Calculated properties

According to r2SCAN+U, Ba7BiCu4Ir4O24 [Pc] (remark: the magnetic order is undecided) has a maximum local moment m_max of 1.13 μ_B, a saturation magnetic polarisation Js of 0.02 T, an absolute spin polarisation at the Fermi level of 45 % and an energetic preference for ferromagnetism over the lowest-lying alternative ordering of -10 meV per magnetic atom.
When MnHfP (Pnma) is measured, the saturation moment per atom is 0.6667 μB (orthorhombic TiNiSi-type, 2 K, magnetometry). At the DFT-r2SCAN level, MnHfP [No. 62] shows a maximum local moment m_max of 2.35 μ_B, a saturation magnetic polarisation Js of 0.56 T, an absolute spin polarisation at the Fermi level of 48 % and an energetic preference for ferromagnetism over the lowest-lying alternative ordering of 14 meV per magnetic atom.
According to DFT-r2SCAN, Sn4CoFe4 [No. 87] has a maximum local moment m_max of 2.68 μ_B, a saturation magnetic polarisation Js of 0.00 T, an absolute spin polarisation at the Fermi level of 0.00 % and an energetic preference for ferromagnetism over the lowest-lying alternative ordering of -20.2 meV per magnetic atom.
According to r2SCAN+U+rVV10, Co6O7 [No. 12] has a maximum local moment m_max of 2.67 μ_B and a saturation magnetic polarisation Js of 0.00 T.